DFT results

PBE+D3(BJ) run on MoReS2Te2 (P3m1, no. 156), (0001) plane strained biaxially by +1.6%, remaining dimensions unchanged finished: nearest-neighbor distance averaged over all atoms = 2.511 Å, shortest bond length from S to its first coordination sphere = 2.372 Å, maximum first-shell bond length around sulfur = 2.422 Å
PBE run on SnSi3 (R3m, no. 160), same cell size and shape as GeSi3 finished: lowest Γ-point phonon frequency excluding acoustic modes (imaginary reported as negative) = 49.14 cm^-1
PET-MAD-S 1.6 (machine-learned potential) run on 1T-RhTe2, +1.2% equibiaxial strain in (0001) finished: lowest Γ-point phonon frequency excluding acoustic modes (imaginary reported as negative) = 102.7 cm^-1
PBEsol run on W2LaLiO8 (I-4, no. 82), -3% equibiaxial strain in (001) finished: average volume per atom = 12.7 A^3/atom
PW91 run on L21 AlFeCo2 finished: mean Fermi speed = 6.462 10⁵ m/s, largest local spin magnetic moment μ_spin = 2.759 μ_B; vs measured: CoFe0.5Al0.5 (Pm-3m): ordered moment 2.68 μB (film, 10 nm, for Fe, 300 K, XMCD sum rules)
PBEsol run on Fe2KP2 (I4/mmm, no. 139) (remark: doubtful) finished: electronic DOS in a window of about ±0.2 eV centered on the Fermi energy = 0.725 states/eV per atom
AM05 run on PtLiSi (F-43m) (remark: without LO-TO splitting) finished: highest-frequency Γ mode without LO–TO splitting = 435 cm^-1
revPBE run on NbTa2P3 (P-6, no. 174) (remark: without LO-TO splitting) finished: highest-frequency Γ mode without LO–TO splitting = 408 cm^-1
HSE06@PBE run on β-NaS, (0001) plane strained biaxially by +1%, remaining dimensions unchanged finished: theoretical E_gap = 2.39 eV
r²SCAN run on AlScLa2O6 (P4/mmm, no. 123), at p = 6 GPa finished: cell length a = 3.910 Å, lattice parameter c = 7.687 Å, ρ = 6.299 g/cm3, nearest-neighbor distance averaged over all atoms = 2.056 Å, shortest bond length from Sc to its first coordination sphere = 1.955 Å, maximum first-shell bond length around scandium = 2.046 Å
GFN1-xTB (tight binding) run on C (Fd-3m, no. 227) finished: bulk modulus B_0 = 530 GPa; vs measured: bulk modulus 444.8 GPa (diamond, single crystal, 298 K, from measured c11 and c12, Brillouin scattering)
PBEsol run on rhombohedral LaOF (R-3m, no. 166) finished: average volume per atom = 15.5 A^3/atom; vs measured: volume 15.96 Å³/atom (diffraction)
GFN1-xTB (tight binding) run on B1 SiC, +2% equibiaxial strain in (001) (remark: without LO-TO splitting) finished: highest-frequency Γ mode without LO–TO splitting = 397 cm^-1; vs measured: unstrained SiC (3-layer polytype, F-43m): highest zone-centre phonon 795 cm⁻¹ (Raman)
PET-OMat-S (machine-learned potential) run on Sn3Al5Au4 (P-42m, no. 111) finished: Hill shear modulus = 20.85 GPa, Young's modulus (Voigt–Reuss–Hill average) = 57.59 GPa, elastic modulus C11 = 109.1 GPa, elastic modulus C12 = 71.31 GPa, elastic modulus C13 = 67.05 GPa, elastic modulus C33 = 100.4 GPa
GLLB-SC run on HfLi8O6 (R-3, no. 148) finished: m_e* = 0.67 m0
GW (G0W0 from PBEsol) run on zincblende SiGe, +3.6% equibiaxial strain in (110) finished: theoretical E_gap = 0.68 eV; vs measured: Si0.5Ge0.5 (alloy, amorphous): optical gap 1.45 eV (film, hydrogenated a-Si,Ge:H, about 50 at.% Ge, glow discharge, Tauc plot)
HSE06 run on rocksalt BaS, at p = 3 GPa finished: theoretical E_gap = 3.07 eV; vs measured: BaS (Fm-3m) at ambient pressure: band gap 3.88 eV
r²SCAN run on GeSi7 (Pmm2, no. 25), sheared by +4.5% between the [100] and [010] axes finished: theoretical lowest direct bandgap = 0.710 eV
PBEsol run on WNbCN (P3m1, no. 156) finished: enthalpy of formation = -0.71 eV/atom
GFN1-xTB (tight binding) run on InGa3N3As (Amm2) finished: average volume per atom = 16.1 A^3/atom
PET-OMat-S (machine-learned potential) run on Be2HgCdS4 (P3m1, no. 156), +1.5% [0001] uniaxial strain finished: energy relative to the unstrained structure = 1.741 meV atom⁻¹, uniaxial normal stress (compression negative) = 1.913 GPa
PBE run on AlGaIn2As4 (Cm, no. 8) finished: enthalpy of formation = -0.30 eV/atom
PBEsol run on NiNd2O4 (I4/mmm, no. 139), -2% equibiaxial strain in (110) finished: net magnetic moment μ = 0.75 Bohr magnetons per atom
PBEsol run on OsHf (Pm-3m, no. 221) finished: bulk modulus B_0 = 246 GPa
PBE run on Co6La2Ge3 (P-62m, no. 189) finished: enthalpy of formation = -0.26 eV/atom
RPBE run on TiAl2BaO6 (R32, no. 155) finished: theoretical E_gap = 1.57 eV
PBEsol run on cubic TbH2, -1.5% equibiaxial strain in (111) (remark: not the ground state) finished: mean Fermi speed = 0.586 10⁵ m/s, spin polarization ratio near the Fermi energy = -92.91 %, largest local spin magnetic moment μ_spin = 5.780 μ_B, energy relative to the unstrained structure = 2.829 meV atom⁻¹, ⟨σ_∥⟩ (tension positive) = -2.715 GPa; vs measured: unstrained TbH2 (Fm-3m): ordered moment 7.9 μB (for Tb, 4 K, powder neutron diffraction)
PBEsol run on Ni3RuGe2Si2 (Pm, no. 6) finished: average volume per atom = 12.9 A^3/atom
PBEsol run on chalcopyrite BeSiN2 (I-42d), -0.8% uniaxial strain along [001] (remark: without LO-TO splitting) finished: highest-frequency Γ mode without LO–TO splitting = 886 cm^-1
PBEsol run on Ni4ZrCe (F-43m, no. 216) finished: cell length a = 6.978 Å, ρ = 9.113 g/cm3, nearest-neighbor distance averaged over all atoms = 2.603 Å, shortest bond length from Ce to its first coordination sphere = 2.894 Å, maximum first-shell bond length around cerium = 3.021 Å
PBE+U run on Rh9SmGd2 (R-3m, no. 166) finished: cell length a = 5.296 Å, lattice parameter c = 26.31 Å
r²SCAN run on Rh3Si2 (P-3m1, no. 164), (0001) plane strained biaxially by +2%, remaining dimensions unchanged finished: theoretical E_gap = 0.00 eV